Crystal & Space group & Case & experiment & Theory & Mean atomic volume [Å3/atom] \\
\hline
TaWSe3Te & P3m1, trigonal & - & - & DFT (LDA) & 21 \\
HfMoSn2S8 & C2/m & - & - & HSE03 & 23 \\
ordered CaHgSi0.5Ge0.5 & P-6m2, hexagonal & - & - & hybrid DFT (HSE06) & 24 \\
AgInSn & Ima2, orthorhombic & - & - & r2SCAN-L & 24 \\
ZnGa2STeSe2 & P1, triclinic & - & - & MS-B86bl & 26 \\
Pt3Cd & Pm-3m, cubic & - & - & rSCAN & 16 \\
MoPdNi4 & F-43m, cubic & - & - & MS-PBEl & 12 \\
Na2BaSiSe4 & I-42m, tetragonal & - & - & vdW-DF-C09 & 27 \\
CrB-type YGe & Cmcm & - & - & DFT (r2SCAN) & 23 \\
ordered In0.5Al0.5Sb & P-4m2, tetragonal & (001) in-plane biaxial strain of -1.6% & - & LAK & 33 \\
ordered Hg0.25Zn0.75Te & Amm2, orthorhombic & - & - & DFT (r2SCAN) & 30 \\
Ag2GaBO4 & I-4, tetragonal & - & - & MACE-MPA-0+D3(BJ) (machine-learned potential) & 11 \\
La2AlTe & Cmcm, orthorhombic & - & - & r2SCAN+D4 & 32 \\
Y2Si2O7 & Fd-3m, cubic & - & Y2Si2O7 (C2/m): volume 12.91 Å³/atom (100 K, diffraction) & DFT (r2SCAN) & 10 \\
AlBiO2 & C2/m & - & - & DFT (LDA) & 13 \\
K2SrTa2O7 & I4/mmm & at 3 GPa & K2SrTa2O7 (I4/mmm) at ambient pressure: volume 14.42 Å³/atom (diffraction) & r2SCAN+SOC & 14 \\